ZrRuNiIn (space group F-43m) by optB88-vdW => cell volume per atom 16.5 Å³ per atom
Pt₃Hf₃Ge₂C (space group I4̄m2, #119) by rev-vdW-DF2 => cell volume per atom 18.5 Å³ per atom
Cd₂MgS₃ (space group P3̄m1, #164) by PBEsol+D3 => cell volume per atom 18.8 Å³ per atom
PdNb₆W (space group I4/mmm, #139) by PET-MAD-S 1.6 (machine-learned potential) => cell volume per atom 17.4 Å³ per atom
Ga₃Mg (space group Pm3̄m, #221) by HSE06 => cell volume per atom 18.2 Å³ per atom
Li₂KSb (space group R3̄m, #166) by HSE12 => cell volume per atom 27.6 Å³ per atom
Ag₂CaGe₂ (space group I4/mmm, #139) by PBEsol => cell volume per atom 19.8 Å³ per atom [measured: volume = 20.49 Å³/atom (diffraction)]
ordered Hg₀.₂Zn₀.₈Te (space group R3m, #160), under 0.5 GPa by r²SCAN => cell volume per atom 29.6 Å³ per atom